Calculated properties

Within DFT-HSE06, SiO2 (Cc) is found to have a calculated Eg (direct) of 7.421 eV. As measured, SiO2 (P42/mnm) has an optical gap of 8.75 eV (single crystal, 290 K, optical absorption threshold).